{"formula": "trigonal Ga3In3S3TeSe2", "sg": "P31m, trigonal", "xc": "SCAN", "remark": "doubtful: it includes the strain energy of another functional's geometry", "ΔH_mix relative to InGaSSe (P3m1) and InGaSTe (P3m1) [meV/atom]": -1.646}
{"formula": "Cs2HgGeSe4", "sg": "I-42m", "case": "-3.6% uniaxial strain along [110], other dimensions held", "xc": "r2SCAN+rVV10+SOC", "strain energy [meV/atom]": 4.447, "uniaxial stress σ (positive in tension) [GPa]": -1.295}
{"formula": "In3As2P", "sg": "I-4m2", "xc": "GGA-PBEsol", "density [g/cm3]": 5.331, "⟨d_NN⟩ [Å]": 2.597, "lattice parameter a [Å]": 4.261, "c [Å]": 18.02, "average distance from the P site to its 4 nearest neighbors [Å]": 2.568}
{"formula": "orthorhombic niobium metal", "sg": "Fddd, orthorhombic", "xc": "optB88-vdW", "D(E) averaged from about 0.2 eV below to about 0.2 eV above E_F [states/eV per atom]": 1.131, "average electron speed at the Fermi level [10⁵ m/s]": 5.559}
{"formula": "La2InGa3Al4", "sg": "Amm2", "xc": "r²SCAN", "formation energy from the elements [eV per atom]": -0.49}
{"formula": "tetragonal ZnRh4Ge2", "sg": "P4/mmm, tetragonal", "xc": "vdW-DF3-opt2", "D(E) averaged from about 0.2 eV below to about 0.2 eV above E_F [states/eV per atom]": 0.327}
{"formula": "orthorhombic Al4GaPAs4", "sg": "Imm2, orthorhombic", "case": "at 1.5 GPa", "xc": "GFN1-xTB (tight binding)", "volume [Å³/atom]": 21.5}
{"formula": "Sb2S2Se", "sg": "R-3m", "case": "-0.75% biaxial strain in the (0001) plane", "xc": "PBE0-1/3", "computed E_g^dir [eV]": 1.908, "measured": "Sb2S2Se (alloy, Pnma): band gap = 1.42 eV (film, optical transmission)"}
{"formula": "trigonal TiCsO6I", "sg": "P312, trigonal", "case": "-1% biaxial strain in the (0001) plane", "xc": "PBEsol0", "computed E_g^dir [eV]": 4.480}
{"formula": "monoclinic Ta2SrSO5", "sg": "Cm, monoclinic", "xc": "r²SCAN", "volume [Å³/atom]": 15.9}
{"formula": "tetragonal RbFr2H3", "sg": "I4/mmm, tetragonal", "xc": "GGA-PBEsol", "remark": "without LO-TO splitting", "highest-frequency Γ mode without LO–TO splitting [cm^-1]": 629}
{"formula": "rhombohedral Al7P2Sb5", "sg": "R3m, rhombohedral", "xc": "r²SCAN", "density [g/cm3]": 3.811, "⟨d_NN⟩ [Å]": 2.540, "lattice parameter a [Å]": 4.226, "c [Å]": 72.66, "average distance from the Al site to its 4 nearest neighbors [Å]": 2.593}